Computed values

TcFe₂CoO₆ (R3) was studied in r2SCAN+U, where its formation energy per atom equals -1.63 eV per atom.

Lu2YPd2 (P3m1) was studied in r2SCAN, where its formation energy per atom equals -0.70 eV per atom.

TiKTe₂ (R3m) was studied in r2SCAN+rVV10, where its computed smallest direct gap equals 0.23 eV.

Within r2SCAN, TcK₆As₄ (P6₃mc) is found to have a formation energy per atom of -0.52 eV per atom.

Co₂Y (P6/mmm) was studied in r2SCAN, where its largest site-resolved magnetic moment equals 1.65 μB, its saturation magnetization equals 0.00 T, its magnitude of the spin polarization at the Fermi level equals 0.0 % and its energy by which FM order is favored over the best competing order equals -54.8 meV per magnetic atom. When Co2Y (amorphous) is measured, the saturation moment per atom is 1.07 μB (approximate, moment per Co atom).

Within r2SCAN+rVV10, Sn₂ZnCl₆ (P2₁/c) is found to have a volume of 24.3 Å3/atom.

Within PBE+U, Pd₂NiO₄ (C2/m) is found to have a formation energy per atom of -0.66 eV per atom.

Within r2SCAN, silver(II) sulfate (P1̄) is found to have a largest site-resolved magnetic moment of 0.44 μB, a saturation magnetization of 0.00 T and an energy by which FM order is favored over the best competing order of -52 meV per magnetic atom.

antimony(III) oxyfluoride (Pna2₁) was studied in r2SCAN, where its computed electronic band gap equals 4.09 eV.

BePtTi (Pnma) was studied in r2SCAN, where its formation energy per atom equals -0.77 eV per atom.

Ti₂MnZnO₆ (R3) was studied in r2SCAN+U, where its magnetization M equals 0.00 Bohr magnetons per atom.

Within r2SCAN, Ta₃UC₂N₂ (P6̄m2) is found to have a formation energy per atom of -1.05 eV per atom.

CrLi₂HO₂ (P3̄m1) was studied in r2SCAN, where its incompressibility equals 93 GPa.

CaCuOF (P4/nmm) was studied in r2SCAN, where its volume equals 11.9 Å3/atom.

NaAlO2 (Pna21) was studied in DD-r2SCANH, where its computed electronic band gap equals 8.12 eV.

Within r2SCAN, PdFe₅N₄ (P4̄m2) is found to have a largest site-resolved magnetic moment of 3.06 μB, a saturation magnetization of 0.33 T, a magnitude of the spin polarization at the Fermi level of 15 % and an energy by which FM order is favored over the best competing order of -116.2 meV per magnetic atom.

Within r2SCAN+D4, GaPtI₇ (Cm) is found to have a volume of 40.0 Å3/atom.

Sn₆Mn₆Nd (Immm) was studied in r2SCAN, where its ρ_calc equals 7.51 g cm⁻³, its signed distance to the hull of all other phases (positive above) equals 11 meV/atom and its DOS(EF) equals 0.56 per eV per atom.

VNb₄GeB₂ (I4/mcm) was studied in r2SCAN, where its volume equals 13.8 Å3/atom.

Within r2SCAN, chromium monoboride (Cmcm) is found to have a formation energy per atom of -0.41 eV per atom. Measurements on it find a formation enthalpy of -75.4 kJ/mol (orthorhombic).

MgNaAs (P4/nmm) was studied in HSE06, where its volume equals 23.0 Å3/atom. Measurements on MgNaAs (P4/nmm) find a volume of 23.18 Å³/atom (diffraction).

HgK₂Te₂ (I4/mmm) was studied in HSE06, where its computed electronic band gap equals 2.18 eV.

KAuSe2 (P4/mbm) was studied in HSEsol, where its volume equals 27.2 Å3/atom. Experiment gives KAuSe2 (P4/mbm) a volume of 27.16 Å³/atom (diffraction).

LiCaN (Pnma) was studied in r2SCAN, where its ρ_calc equals 2.39 g cm⁻³, its signed distance to the hull of all other phases (positive above) equals -37 meV/atom and its cohesive energy (E_coh) equals 3.59 eV per atom.